DFT results

crystal  space group  system  functional  remark  highest optical phonon frequency at Γ [cm-1]  observed
barium strontium scandium selenide (BaSrSc<sub>2</sub>Se<sub>6</sub>)  Cm, monoclinic  at the lattice parameters of BaSrSc<sub>2</sub>Te<sub>6</sub>  r2SCAN  without LO-TO splitting  264  -
B4CO4  I-4  at 10 GPa  r2SCAN  without LO-TO splitting  1215  -
Br1 Cl1 I2 Mg1 Na2  Immm, orthorhombic  -  r2SCAN  without LO-TO splitting  347  -
Ca2 Cd1 F2 Se2  P-4m2, tetragonal  -  LDA  without LO-TO splitting  353  -
Bi2 Ge1 Te4  R3m, rhombohedral  -  LDA  without LO-TO splitting  177  Bi2 Ge1 Te4 (R-3m): highest zone-centre phonon 152 cm⁻¹ (single crystal, 300 K, Raman scattering)
Al2 In2 N1 P3  Pmm2, orthorhombic  +3% uniaxial strain parallel to [010]  r2SCAN  without LO-TO splitting  632  -
rhombohedral Al4C3  R-3m  +1.8% shear strain between [0001] and [11-20]  HSE06  without LO-TO splitting  890  Al4C3 (R-3m): highest zone-centre phonon 864 cm⁻¹ (the highest of six Raman-active modes, at room temperature, by Raman spectroscopy, on a powder)
As2ZrO5  Cmc21  -  PBEsol  without LO-TO splitting  799  -
As2 B1 Ga1  R3m, rhombohedral  2.5 GPa  r2SCAN  without LO-TO splitting  661  -
Bi3 O2 S3  I4/mmm, tetragonal  +1.5% uniaxial strain parallel to [100]  rVV10  without LO-TO splitting  488  -
Ge2 O7 Y2  C2/m, monoclinic  under biaxial strain of +2% in the (001) plane, other dimensions fixed  r2SCAN  without LO-TO splitting  928  -
SnHf2SiO8  C2/m  -  PET-OMAD-S (machine-learned potential)  without LO-TO splitting  798  -
Au-Cu compound Au<sub>3</sub>Cu  I4/mmm, tetragonal  -  PBEsol  without LO-TO splitting  165  -
FeSi2  P4/mmm  +2% uniaxial strain along [001]  LDA  without LO-TO splitting  524  -
strontium barium silicide (SrBaSi)  P4<sub>2</sub>/mmc, tetragonal  -  PET-OMat-S (machine-learned potential)  without LO-TO splitting  205  -
Mg-Pd-In compound Mg<sub>5</sub>PdIn  P4/mmm, tetragonal  -  HSE06  without LO-TO splitting  261  -